Computed values

Q: What does r2SCAN give for TiInSb (P4/nmm)?
A: The E$_{form}$ is -0.2 eV atom⁻¹.

Q: What does PBEsol give for Ni2In3 (P-3m1)?
A: The E$_{form}$ is -0.2 eV atom⁻¹.
Experiment gives it a formation enthalpy of -104 kJ/mol (at 298 K).

Q: What does HSE06 give for Ta2TiN3 (Cm)?
A: The E$_{form}$ is -1.3 eV atom⁻¹.

Q: What does SevenNet-0 (machine-learned potential) give for monoclinic FO$_{3}$SSb (P2$_{1}$/m)?
A: The E$_{form}$ is -1.5 eV atom⁻¹.

Q: What does rev-vdW-DF2 give for tetragonal Mo$_{2}$Si$_{8}$WZr (P4/mmm)?
A: The E$_{form}$ is -0.4 eV atom⁻¹.

Task: estimate the r²SCAN+rVV10 result for monoclinic O$_{4}$WZn$_{2}$ (C2/c).
Answer: E$_{form}$ -1.8 eV atom⁻¹

Task: estimate the r2SCAN result for tetragonal BaIn$_{2}$Te$_{4}$ (I422).
Answer: E$_{form}$ -1.0 eV atom⁻¹

Task: estimate the HSE06 result for GeSn8C (R3m).
Answer: E$_{form}$ 0.4 eV atom⁻¹

Task: estimate the r²SCAN+D3(BJ) result for monoclinic In$_{2}$Li$_{2}$SSe$_{4}$Zn (Cm) (remark: doubtful: it includes the strain energy of another functional's geometry).
Answer: E$_{form}$ -1.0 eV atom⁻¹

Q: What does LDA give for BaMgHg2Al2 (P-3m1)?
A: The E$_{form}$ is -0.4 eV atom⁻¹.

Q: What does r2SCAN give for monoclinic ordered Cd$_{0.5}$Zn$_{0.5}$S$_{0.25}$Te$_{0.75}$ (Pm)?
A: The E$_{form}$ is -0.6 eV atom⁻¹.

Q: What does SevenNet-l3i5 (machine-learned potential) give for orthorhombic Mg$_{3}$MoRh$_{6}$W$_{2}$ (Cmmm) (remark: doubtful: it relaxed to a cell whose proportions differ from the given one's by over 8%)?
A: The E$_{form}$ is -0.4 eV atom⁻¹.

Task: estimate the HSE06 result for tetragonal GaSiZr$_{4}$ (I422) (remark: doubtful: it includes the strain energy of another functional's geometry).
Answer: E$_{form}$ -0.7 eV atom⁻¹

Task: estimate the SevenNet-l3i5+D3(BJ) (machine-learned potential) result for Ca3MgF8 (Immm).
Answer: E$_{form}$ -3.9 eV atom⁻¹

Q: What does N12 give for monoclinic CoCu$_{2}$IrS$_{4}$ (Pm)?
A: The E$_{form}$ is -0.3 eV atom⁻¹.

Q: What does PBEsol give for rhombohedral AlIn$_{5}$Sb$_{6}$ (R3)?
A: The E$_{form}$ is -0.1 eV atom⁻¹.

Task: estimate the PET-OMat-S (machine-learned potential) result for trigonal AgH$_{6}$LiNaRh (P3m1).
Answer: E$_{form}$ -0.2 eV atom⁻¹

Q: What does PET-OMAD-S (machine-learned potential) give for hexagonal ordered TiAgIn$_{0.5}$Ga$_{0.5}$ (P$\bar{6}$m2)?
A: The E$_{form}$ is -0.1 eV atom⁻¹.

Q: What does HSE06 give for hexagonal Al$_{3}$CuGe$_{2}$La$_{3}$ (P$\bar{6}$2m)?
A: The E$_{form}$ is -0.7 eV atom⁻¹.

Task: estimate the BEEF-vdW result for trigonal CsHKP (P3m1).
Answer: E$_{form}$ -0.3 eV atom⁻¹

Q: What does r2SCAN give for monoclinic MgO$_{6}$Pb$_{2}$Ru (C2/m) (remark: doubtful)?
A: The E$_{form}$ is -1.5 eV atom⁻¹.

Task: estimate the PET-OMat-S (machine-learned potential) result for tetragonal AsMgNa (P4/nmm).
Answer: E$_{form}$ -0.6 eV atom⁻¹

Task: estimate the LDA result for MgYZr2C (P4/mmm).
Answer: E$_{form}$ -0.3 eV atom⁻¹

Task: estimate the HSE06 result for ZnGa2S4 (I-42m).
Answer: E$_{form}$ -0.9 eV atom⁻¹